- DyVC4 (Pbam): PBE V/N 9.5 Å^3/atom
- edgarbaileyite (Hg6O7Si2), (010) biaxial strain, ε = -1%: MACE-MPA-0 (machine-learned potential) V/N 18.4 Å^3/atom; vs expt.: unstrained Hg6O7Si2 (C2/m): volume 16.74 Å³/atom (diffraction)